ClK; PBE+D3(BJ); calculated energy band gap: 5.17 eV [measured: band gap = 8.7 eV (single crystal, direct)]
rock-salt BaSe (Fm-3m); GGA-PBE; calculated energy band gap: 1.97 eV [measured: band gap = 3.58 eV]